Computed values

* Li5Be2Si2 (P-3m1), spin-orbit: if heavy: r2SCAN meta-GGA resistivity at 300 K of a square wire 8 nm wide in r2SCAN, with any correction for spin-orbit coupling 65.7 μΩ cm
* magnesium tin nitride (Cmmm): HSE06 hybrid DFT theoretical least direct gap 1.99 eV, density 4.92 g/cm³, energy above competing phases 53 meV/atom [lab value: MgSnN2 (alloy, Fm-3m): band gap 2.3 eV]
* Cu15Si4 (I-43d): r2SCAN meta-GGA root-mean-square Fermi velocity 6.25 10⁵ m/s, plasma frequency along a 4.16 eV, plasma frequency along b 4.16 eV, plasma frequency along c 4.16 eV
* Sr4Ga10Sn13 (I-43m): r2SCAN meta-GGA density 5.68 g/cm³, energy above competing phases 65 meV/atom, cohesive energy 3.12 eV/atom, states at Fermi level 0.46 per eV per atom
* strontium cyanamide (Pnma): r2SCAN+rVV10 density 3.18 g/cm³, energy above competing phases -394 meV/atom, cohesive energy 5.82 eV/atom
* lanthanum vanadate (I41/a): r2SCAN meta-GGA bulk modulus 135 GPa [lab value: LaVO4 (P21/c): bulk modulus 106 GPa (equation of state)]
* BaCu2SiTe4 (Cc), temperature: 300: derived from AMSET without the carriers' screening of phonons (r2SCAN's bands fitted to HSE06's, with spin-orbit coupling), and from the phonons' Boltzmann equation (r2SCAN+rVV10) peak figure of merit with holes at 600 K for the lattice scaled from 300 K 0.69
* AgHg2InS4 (I-42m), (001) surface plane: r2SCAN+rVV10 ionization potential 5.73 eV
* α-bismuth niobate: HSE06 hybrid DFT theoretical band gap 4.43 eV [lab value: band gap 3.08 eV (powder, diffuse reflectance)]
* W2OsN (P63/mmc): r2SCAN meta-GGA formation energy -0.25 eV per atom
* Se2S (P21/c): r2SCAN meta-GGA volume 30.4 Å³ per atom
* Bi2Ir2Te3 (R-3m): r2SCAN+D4 volume 26.4 Å³ per atom